Simulation summary

- Ho4Ba3O9 (R32): r2SCAN shear modulus G 53.6 GPa, Young's modulus E 139 GPa, Poisson ratio (ν) 0.30, density 7.52 g/cm3, bulk modulus B 115 GPa, universal anisotropy 0.35
- InTlNaCl6 (P-31c): r2SCAN+rVV10 E_hull 75 meV atom⁻¹, cohesion energy 2.96 eV/atom, density 3.85 g/cm3, heat of formation with spin-orbit effects included -1.390 eV/atom
- ordered In0.75Ga1.25O3 (Ia-3d): r2SCAN average QTAIM charge of In 2.00 e, average QTAIM charge of Ga 1.95 e, average QTAIM charge of O -1.31 e
- MgIn2Te2Se2 (C2): r2SCAN+rVV10 K/G 2.00, vl 3.17 km/s, speed of sound (transverse waves) 1.74 km/s, Debye sound velocity vD 1.94 km/s, θD 182 K, κL,min 0.37 W/m·K
- InPt7Ho12 (I4/mcm): r2SCAN ⟨V_Bader⟩(Ho) 17.5 Å³, ⟨V_Bader⟩(Pt) 31.8 Å³, ⟨V_Bader⟩(In) 39.9 Å³
- Bi4In3Mg2 (C2/m): r2SCAN+rVV10 lightness (L*) 88, CIE 1976 a* coordinate 0.00, CIELAB b* 0.00, colour coordinate C* (CIELAB) 0.00
- RhHfGe (Pnma): r2SCAN (remark: metallic, and in good metals electrons carry most of the heat) K/G 2.15, vl 5.04 km/s, speed of sound (transverse waves) 2.70 km/s, Debye sound velocity vD 3.01 km/s, θD 354 K, κL,min 0.90 W/m·K; vs experiment: RhHfGe (P-62m): Debye temperature 310 K (single crystal, calorimetric, low-temperature specific heat in 1 T)
- V2O3 (P1): HSE06 calculated E_gap 2.51 eV; vs experiment: V2O3 (C2/c): band gap 0.6 eV (at an unstated temperature)
- AuPbRbS2 (Cmme): r2SCAN+rVV10 CBM effective mass 0.39 m_e
- Al3ZnFe2 (P4/mmm): r2SCAN density of electronic states at εF 0.38 per eV per atom
- Pd4CuGa (Cmmm): r2SCAN average interband contribution to Im(ε) in the 800–2500 nm range 32
- Co2Fe3Sb(PO4)6 (P1): HSE06 calculated E_gap 3.81 eV
- USc3Tl4S8 (R-3m): r2SCAN largest local spin moment inside an integration sphere 2.31 Bohr magnetons
- TeBr2 (P1): HSE06 calculated E_gap 1.92 eV
- InCu4Pd7 (P-1): r2SCAN product of resistivity and electron mean free path along the least favourable axis 18.7 ×10⁻¹⁶ Ω m²
- Mg4AgGa2 (Cmmm): r2SCAN product of resistivity and electron mean free path along the least favourable axis 14.9 ×10⁻¹⁶ Ω m²
- La3Zn2Sn (P-3m1): r2SCAN average QTAIM charge of La 1.19 e, average QTAIM charge of Zn -0.98 e, average QTAIM charge of Sn -1.61 e
- half-Heusler BiAuCa: r2SCAN+rVV10 (remark: metallic, and in good metals electrons carry most of the heat) κe at 300 K (Wiedemann–Franz, r2SCAN) 20 W/m·K, K/G 2.11, vl 3.30 km/s, speed of sound (transverse waves) 1.78 km/s, Debye sound velocity vD 1.98 km/s, θD 197 K, κL,min 0.42 W/m·K
- Sr2MgCrN4 (Pmmn): r2SCAN Cr 3d orbital occupancy per atom 4.2, normalized first moment of the occupied Cr 3d projected density of states about the VBM -3.58 eV, N 2p orbital occupancy per atom 4.4, normalized first moment of the occupied N 2p projected density of states about the VBM -2.33 eV
- Ga2Zn2La (I4/mmm): r2SCAN average QTAIM charge of La 1.47 e, average QTAIM charge of Zn -0.39 e, average QTAIM charge of Ga -0.34 e
- Mn2EuO8 (P-3m1): r2SCAN+rVV10 density of electronic states at εF 0.43 per eV per atom
- CuPt6Hf (P4/mmm): r2SCAN product of resistivity and electron mean free path along the least favourable axis 10.3 ×10⁻¹⁶ Ω m²
- C5H3BrN2S (P21/c): r2SCAN+rVV10 S 3p orbital occupancy per atom 3.8, normalized first moment of the occupied S 3p projected density of states about the VBM -3.80 eV, Br 4p orbital occupancy per atom 5.0, normalized first moment of the occupied Br 4p projected density of states about the VBM -3.17 eV
- Pd3La7 (P63mc): r2SCAN (remark: metallic, and in good metals electrons carry most of the heat) electronic part of the thermal conductivity at 300 K derived from the electrical resistivity via the W–F law 2.4 W/m·K, K/G 3.98, vl 2.87 km/s, speed of sound (transverse waves) 1.24 km/s, Debye sound velocity vD 1.40 km/s, θD 133 K, κL,min 0.30 W/m·K; vs experiment: Debye temperature 159 K (hexagonal Th7Fe3-type, calorimetric, heat capacity)
- Al2Gd3 (P42/mnm): r2SCAN product of resistivity and electron mean free path along the least favourable axis 47.5 ×10⁻¹⁶ Ω m², current spin polarization 47 %
- Sr3SnS4 (I4/mmm): r2SCAN+rVV10 cell volume per atom 26.6 Å3/atom
- Ag2TlCsBr6 (R3): r2SCAN+rVV10 ab-plane hole mass 2.1 m_e, hole effective mass along the c axis 0.84 m_e
- Ca2CoO4 (Immm): HSE06 calculated minimum direct band gap 0.96 eV
- RuBi2O6 (C2/m): r2SCAN C11 135 GPa, C12 88.1 GPa, C13 70.3 GPa, C22 301 GPa, C23 88.3 GPa, C33 167 GPa
- VNbCaO6 (P-31c): r2SCAN non-SOC r2SCAN band gap 2.45 eV
- K3PO3Se (P21/m): r2SCAN + spin-orbit coupling magnitude of the valence-band spin splitting 0.00 meV, α (VB spin splitting) 0.00 eV Å, CB spin splitting 0.00 meV, spin-splitting strength α in the conduction band 0.00 eV Å
- TlKCs2O3 (C2/m): r2SCAN+rVV10 CBM effective mass 0.53 m_e